First-principles data

As measured, InSb2Se4Br (C2/m) has a = 20.772, b = 4.002, c = 11.939 Å (293 K, X-ray diffraction, on the paper's own axes). rVV10 predicts that InSb2Se4Br (space group C2/m) has a lattice constant a of 21.115 Å, a length of lattice vector b of 4.111 Å, a unit-cell edge length c of 12.091 Å and a β angle of 118.25 degrees.
Experimentally, NdAlO3 (R-3c) has a static permittivity of 22.5 (approximate). PBE0 predicts that rhombohedral neodymium aluminate has a static εr of 23.6.
rVV10 predicts that EuIrGe3 (space group I4mm) has a volume per atom of 20.8 Å³ per atom.
As measured, Ca (Fm-3m) has a bulk modulus of 17.16 GPa (298 K). MS2 predicts that fcc calcium has a bulk modulus B of 18 GPa.
Experiment gives HgIn2Se4 (I-4) a band gap of 1.58 eV (experimental column of Table 2). r²SCANh predicts that HgIn2Se4 (space group I-4) (on the r2SCAN+rVV10 structure) has a calculated smallest valence-to-conduction band separation at the same k-point of 1.52 eV.
Experimentally, Sc5Ge3 (P63/mcm) has a = 7.94, c = 5.88 Å (hexagonal). r²SCANh gives Sc5Ge3 (space group P63/mcm) a lattice constant a of 7.927 Å and a unit-cell edge length c of 5.895 Å.
In experiments on NbSbO4 (Pna21), the refractive index is 2.4588 (stibiocolumbite, single crystal, at 589 nm, greatest principal value). revPBE+D3 predicts that NbSbO4 (space group Pna21) (remark: of the electrons alone, at long wavelengths) has a refraction index of 2.50 and an optical anisotropy Δn of 0.0798.
In experiments on GaAs (F-43m), the band gap is 1.4 eV (300 K). HISS predicts that ZB gallium(III) arsenide (r2SCAN-optimized structure) has a calculated E_gap of 1.73 eV.
As measured, RhGa (Pm-3m) has a volume of 13.55 Å³/atom (diffraction). BLYP predicts that B2 RhGa has a volume per atom of 14.8 Å³ per atom.
MS2 gives α-PbAlO(BO3) a bulk modulus B of 85 GPa.
In the lab, SnNb2O6 (C2/c) shows a = 17.12 Å (film, 20 nm, X-ray diffraction, on the paper's own axes). LAK gives foordite (tin niobate) a lattice constant a of 17.276 Å, a length of lattice vector b of 4.934 Å, a unit-cell edge length c of 5.683 Å and a β angle of 91.63 degrees.
As measured, NaBa4Sb3O12 (Im-3m) has a = 8.278 Å (298 K, diffraction). BLYP predicts that NaBa4Sb3O12 (space group Im-3m) has a lattice constant a of 8.506 Å.
In the lab, GdScS3 (Pnma) shows a band gap of 2.1 eV (optical band gap). revPBE gives GdScS3 (space group Pnma) a calculated E_gap of 1.23 eV.
r²SCANh predicts that Ba2ZnSi2O7 (space group C2/c) has a ΔEf of -3.03 eV per atom.
BLYP predicts that KYbSiS4 (space group P21) has an Yb spin moment of 0.53 μB.
Measurements on Mg2Si (Fm-3m) find a smallest direct gap of 2.17 eV (roughly, at 77 K, by reflectivity). r2SCAN predicts that beta-magnesium silicide has a calculated smallest valence-to-conduction band separation at the same k-point of 2.49 eV.
In experiments on LiF (Fm-3m), a = 4.027 Å. MS2 gives griceite (lithium fluoride) a lattice constant a of 3.987 Å.
vdW-DF-cx gives gadolinium lithium fluoride (LiGdF4) (space group I41/a) a lattice constant a of 5.243 Å and a unit-cell edge length c of 10.949 Å.
Experiment gives In (I4/mmm) a = 3.252, c = 4.946 Å (tetragonal, 299 K). HSEsol gives body-centered tetragonal indium a lattice constant a of 3.259 Å and a unit-cell edge length c of 4.786 Å.
Experimentally, CeRhAs (Pnma) has a = 7.535, b = 4.308, c = 7.365 Å (diffraction, on the paper's own axes). vdW-DF3-opt2 predicts that CeRhAs (space group Pnma) has a lattice constant a of 7.454 Å, a length of lattice vector b of 4.363 Å and a unit-cell edge length c of 7.294 Å.
Experiment gives La2O2S (P-3m1) a volume of 19.70 Å³/atom (diffraction). PBE+D3 gives hexagonal lanthanum oxysulfide (space group P-3m1) a volume per atom of 19.5 Å³ per atom.
HSE06+D3 gives cubanite (CuFe2S3) (space group Pnma) (remark: D3 may have made this false) a ΔEf of -0.69 eV per atom.
r2SCAN predicts that CaMn2O4 (space group Pbcm) (remark: in its own antiferromagnetic order) has a net magnetic moment μ of 0.00 μ_B/atom.
r²SCANh gives BaV6O11 (space group P63/mmc) a volume per atom of 10.8 Å³ per atom.
When C (Fd-3m) is measured, the zone-centre LO phonon is 1331 cm⁻¹ (diamond, degenerate with TO, Raman). r²SCAN+rVV10 gives cubic diamond (carbon) a highest zone-center phonon frequency with LO-TO splitting of 1326 cm^-1.
In experiments on ZrO2 (P21/c), the shear modulus is 97 GPa (baddeleyite), the Young's modulus is 250 GPa (monoclinic) and the Poisson's ratio is 0.3 (monoclinic, ceramic). r²SCAN0 gives monoclinic zirconium oxide a G_iso of 98.4 GPa, a polycrystalline Young's modulus E of 254 GPa, a Poisson coefficient ν in the isotropic approximation of 0.291, a C11 of 344 GPa, a C12 of 190 GPa and a C13 of 92.3 GPa.
r2SCAN gives lead chlorapatite (Pb5(PO4)3Cl) (structure relaxed with r2SCAN+D4) an optical permittivity ε_opt of 4.12.
In the lab, BaMgF4 (Cmc21) shows a shear modulus of 33.18 GPa (orthorhombic, 293 K, Hill average of measured single-crystal constants, ultrasonic pulse) and a Poisson's ratio of 0.269 (orthorhombic, 293 K, Hill average of measured single-crystal constants, ultrasonic pulse). rev-vdW-DF2 predicts that barium magnesium fluoride (BaMgF4) (space group Cmc21) has a G_iso of 31.8 GPa, a polycrystalline Young's modulus E of 80.9 GPa, a Poisson coefficient ν in the isotropic approximation of 0.272, a C11 of 135 GPa, a C12 of 35.0 GPa and a C13 of 63.8 GPa.
In the lab, AgBr (Fm-3m) shows a = 5.78 Å (cubic). HSEsol gives rocksalt silver(I) bromide a lattice constant a of 5.711 Å.
optB86b-vdW gives wolframite indium tantalate (space group P2/c) a G_iso of 70.1 GPa, a polycrystalline Young's modulus E of 186 GPa, a Poisson coefficient ν in the isotropic approximation of 0.324, a C11 of 250 GPa, a C12 of 148 GPa and a C13 of 145 GPa.
LDA predicts that ytterbium monotelluride (YbTe) (space group Fm-3m) has a G_iso of 34.4 GPa, a polycrystalline Young's modulus E of 84.0 GPa, a Poisson coefficient ν in the isotropic approximation of 0.220, a C11 of 138 GPa, a C12 of 6.0 GPa and a C13 of 6.0 GPa.
In the lab, HgTe (F-43m) shows a formation enthalpy of -33.89 kJ/mol. optB88-vdW predicts that mercuric telluride (HgTe) (space group F-43m) has a ΔEf of -0.07 eV per atom.